[r²SCAN] Ti4In3 (P63/m): shear modulus = 43 GPa, elastic modulus (E) = 111 GPa
[r²SCAN] Te2SeO7 (Pmn21): heat of formation = -0.89 eV per atom
[r²SCAN+rVV10] LuMnSi (Pnma): maximum local moment m_max = 3.47 μ_B, μ_0M = 0.00 T, magnitude of the spin polarisation of the Fermi-level density of states = 0.00 %, energy by which FM order is favored over the best competing order = -126 meV per magnetic atom [experiment: ordered moment 2.18 μB (for Mn, 2 K, neutron diffraction)]
[MPB, on r²SCAN+rVV10 with the gap of HSE06] Ca4TeS3 (R3m): minimum center-to-center spacing of two waveguides at a wavelength of 633 nm = 1073 nm
[r²SCAN] La2WN3 (Immm): mass per unit volume = 8.77 g/cm3, E_compound − E_competing phases = 55 meV atom⁻¹, cohesive energy = 6.33 eV per atom, total density of states (TDOS) at E_F = 0.38 per eV per atom
[rev-vdW-DF2] Sr2PtGa (Amm2): magnetic moment = 0.00 μ_B/atom
[r²SCAN] Ni7Al (Fm-3m): mass per unit volume = 8.45 g/cm3, E_compound − E_competing phases = 23 meV atom⁻¹, cohesive energy = 4.71 eV per atom, total density of states (TDOS) at E_F = 1.03 per eV per atom
[r²SCAN] Ba3MgSi8 (R32): atomic volume = 23.9 Å³/atom